## magnesium cyanamide in P6_3/mmc, hexagonal
PBEsol0 results
calculated largest energy gap near the Fermi level: 5.720 eV
calculated HOMO-LUMO gap: 5.720 eV

## ruthenium monohydride in Fm-3m, cubic
PET-MAD-S 1.6 (machine-learned potential) results
E_f: 0.18 eV/atom

## Sr2PtNi3Ge4 in P-4m2, tetragonal, neutral germanium vacancy (site 2 of 3), 30-site supercell
r2SCAN meta-GGA results
DOS within ~0.4 eV of E_F: 0.620 states/eV per atom

## ordered HgSe0.25Te0.75 in Pmn2_1, orthorhombic, neutral tellurium vacancy (site 2 of 2), 32-atom supercell, referenced to the pure elements
DFT-LDA results
remark: doubtful: it includes the strain energy of another functional's geometry
formation enthalpy: 2.64 eV

## AgCuCdGeSe4 in I-4, tetragonal, nickel atom occupying a silver lattice site, 1/4 substitution
r2SCAN meta-GGA results
total spin moment per cell: 1.074 μ_B
maximum atom-resolved spin moment: 0.915 μ_B

## cubic Laves phase ThOs2, yttrium atom occupying a thorium lattice site, 12.5% Y substitution
r2SCAN meta-GGA results
lattice parameter a: 7.679 Å
average distance from the dopant site to its 16 nearest neighbors: 3.194 Å
volumetric strain based on volume per atom: -0.583 %

## half-Heusler MgPdSb in F-43m
r2SCAN meta-GGA results
lattice parameter a: 6.295 Å
observed: a = 6.284 Å (polycrystal, powder XRD)

## (010)-oriented AuZn5 surface in P2_1/m, monoclinic, film thickness 4.0 Å
HSE12s results
DOS within ~0.2 eV of E_F: 0.405 states/eV per atom

## Ca6SeTe5 in C2/m, monoclinic, bismuth atom occupying a tellurium lattice site (site 1 of 3), 1/20 substitution
r2SCAN meta-GGA results
substitution energy: 2.89 eV

## In4AlP4Sb in I-4m2, (100) surface, 8.4 Å film
HSE06 hybrid DFT results
calculated lowest direct band-gap energy E_dir: 1.345 eV

## Y2SnS in I4_1/amd, tetragonal
HSE06 hybrid DFT results
E_f: -1.50 eV/atom

## carlfriesite (CaTe3O8), selenium atom occupying an oxygen lattice site (site 2 of 4), 1/16 substitution
HSE06 hybrid DFT results
remark: doubtful: two programs disagree under PBEsol
calculated largest energy gap near the Fermi level: 2.747 eV
calculated HOMO-LUMO gap: 2.747 eV

## (100)-oriented BaZn3Ga surface in I4mm, tetragonal, film thickness 9.0 Å
BEEF-vdW results
calculated band gap: 0.00 eV

## BaCuBi in P-6m2, (11-20) surface, 9.3 Å film
HISS results
E_vac − E_CBM: 2.63 eV

## Sr3In2Sn2 in Immm, Ge substituting for Sn, 1 in 10
EV93 results
DOS within ~0.4 eV of E_F: 0.349 states/eV per atom

## normal spinel magnesium orthostannate in Fd-3m, cubic
r2SCAN meta-GGA results
Voigt–Reuss–Hill shear modulus: 74.34 GPa
Hill-averaged Young's modulus: 193.2 GPa
C11: 217.8 GPa
C12: 132.1 GPa
C44: 107.5 GPa
ν (Hill average): 0.300